We ran PET-OMat-S (machine-learned potential) on NiNbSi2 in P4/nmm and found that its C44 is 119.1 GPa, its ν_H is 0.265, its polycrystalline longitudinal elastic wave velocity v_l is 6.886 km s⁻¹, its aggregate shear-wave velocity V_S is 3.893 km s⁻¹ and its Debye temperature from elastic constants is 535.5 K.
When ordered GaP0.5Sb0.5 in R3m ([0001] axis strained uniaxially by +1.2%) is calculated with BEEF-vdW, the theoretical energy band gap is 0.0 eV.
We ran HSE06 hybrid DFT on Ba4As2HBr in R-3m and found that its min. optical phonon freq. at Γ (imag. as negative) is 28.30 1/cm.
When Rh3Ge2 in P-3m1 is calculated with PET-MAD-S 1.6 (machine-learned potential), the min. optical phonon freq. at Γ (imag. as negative) is 128.2 1/cm.
We ran EAM (force field) on Co4MoTi5 in P4/mmm (biaxially strained by +1.5% in the (110) plane) (remark: without LO-TO splitting) and found that its top zone-centre optical mode is 272 1/cm.
We ran DFT (PBEsol) on Ga2InCd3Sb3S3 in Cm and found that its incompressibility is 52 GPa.
We ran DFT (PBEsol) on In6TiHfSc4 in I4/mmm (biaxially strained by +0.75% in the (001) plane) (remark: doubtful: two programs disagree under PBEsol) and found that its net magnetization is 0.1 μB/atom.
When Pb2CdS2Se in P1 is calculated with HSE06 hybrid DFT, the atomic volume is 27 A^3/atom.
When delta′-NbN in P63/mmc is calculated with DFT (PBEsol), the in-plane ρλ product is 24.00 10⁻¹⁶ Ω m² and the (ρλ)_c is 16.30 10⁻¹⁶ Ω m².
When Pt3S in Cmcm is calculated with BEEF-vdW, the electronic density of states near the Fermi level (within about 0.2 eV) is 0.683 states/eV per atom.
We ran HSE06 hybrid DFT on Ti5S2Se6Te2 in P3m1 ((0001) in-plane biaxial strain of +2%, no out-of-plane cell relaxation) and found that its theoretical energy band gap is 0.0 eV.
We ran vdW-DF2 on Al2NP in Pmn2_1 and found that its electron effective mass m* is 0.28 m_0.
We ran PET-MAD-S 1.6 (machine-learned potential) on Nb2ZrSi6 in C222 and found that its shear modulus (VRH average) is 122.8 GPa, its VRH Young's modulus is 288.6 GPa, its ν_H is 0.175, its polycrystalline longitudinal elastic wave velocity v_l is 7.570 km s⁻¹, its aggregate shear-wave velocity V_S is 4.752 km s⁻¹ and its Debye temperature from elastic constants is 630.0 K.
When VZrBr6 in P-31m is calculated with HISS, the maximum site-projected spin moment is 2.630 Bohr magnetons.
We ran r2SCAN meta-GGA on TlLi2SbO4 in I-42m and found that its harmonic mean of the directional hole effective masses is 1.286 m_0.
When Au2SiSb in R3m is calculated with HSE06 hybrid DFT, the enthalpy of formation is 0.2 eV per atom.
When ordered PbS0.5Se0.5 in I4_1/amd (at a pressure of 3 GPa) is calculated with HSE06 hybrid DFT, the atomic volume is 27 A^3/atom.
We ran r2SCAN+rVV10 on Nb2TaS2Se4 in P3m1 (in the TaPt2S2Se4 lattice) (remark: without LO-TO splitting) and found that its top zone-centre optical mode is 356 1/cm.
When SiC in Imm2 (+0.8% biaxial strain in the (100) plane) is calculated with PET-OMat-S (machine-learned potential), the atomic volume is 11 A^3/atom. In the lab, unstrained SiC (R3m) shows a volume of 10.33 Å³/atom (diffraction).
When KRb3I4Br2Cl2 in P1 is calculated with DFT (PBEsol), the incompressibility is 10 GPa.
We ran MS-PBEl on BaCu2InS4 in I-42m and found that its electronic density of states near the Fermi level (within about 0.2 eV) is 0.413 states/eV per atom.
We ran r2SCAN meta-GGA on Ti4Ta2C3N3 in P3m1 and found that its intrinsic resistivity at 300 K is 50 uOhm cm.
When SnAlAgTe4 in I-4 is calculated with PET-OMat-S+D3(BJ) (machine-learned potential), the C44 is 22.29 GPa, the ν_H is 0.301, the polycrystalline longitudinal elastic wave velocity v_l is 2.890 km s⁻¹, the aggregate shear-wave velocity V_S is 1.542 km s⁻¹ and the Debye temperature from elastic constants is 161.1 K.
We ran r2SCAN+D3(BJ)-ATM on anticotunnite lithium sulphide and found that its enthalpy of formation is -1.5 eV per atom. Measurements on Li2S (Fm-3m) find a formation enthalpy of -106.7 kcal/mol (298 K).
When AuPdO2 in R-3m (in the PdGaO2 lattice) is calculated with PBEsol+DMFT (remark: doubtful: the result may have an error that comes from the set-up or the analysis), the quasiparticle mass enhancement is 1.017.
We ran MACE-MPA-0+D3(BJ) (machine-learned potential) on Al2In3P2Sb3 in R3m and found that its enthalpy of formation is -0.1 eV per atom.
We ran HSE06 hybrid DFT on HgLiRbF6 in P312 (remark: without LO-TO splitting) and found that its top zone-centre optical mode is 467 1/cm.
We ran r2SCAN meta-GGA on rutile SnO2 in P42/mnm (+3.6% uniaxial strain along [001], other dimensions held) and found that its energy difference ΔE with respect to the unstrained lattice is 19.00 meV/atom and its σ_uniaxial (tensile > 0) is 13.92 GPa.
When MgLiRbTe2 in I-4m2 is calculated with optPBE-vdW, the harmonic mean of the directional hole effective masses is 0.839 m_0.
When VCsS2 in C2/c ([010] axis strained uniaxially by -3%) is calculated with DFT (PBEsol), the net magnetization is 0.1 μB/atom.
When Sn4Co2Mn in R-3m is calculated with r2SCAN meta-GGA, the crystal density is 9.142 g cm⁻³, the average nearest-neighbour interatomic distance is 2.621 angstrom, the lattice parameter a is 4.409 angstrom, the unit cell dimension c is 20.97 angstrom and the mean first-shell distance ⟨R⟩ for the Sn site is 2.849 angstrom.
We ran DFT-LDA on rhombohedral BaTiO3 in R3m (+1.6% biaxial strain in the (11-20) plane, other dimensions held) and found that its theoretical energy band gap is 2.3 eV. When unstrained BaTiO3 (tetragonal, P4mm) is measured, the band gap is 3.3 eV.